Li2ZnCl4 in P-42m by r2SCAN+D3(BJ) -> V/N 21.9 A^3/atom; vs experimental value: Li2ZnCl4 (Fd-3m): volume = 19.77 Å³/atom (diffraction)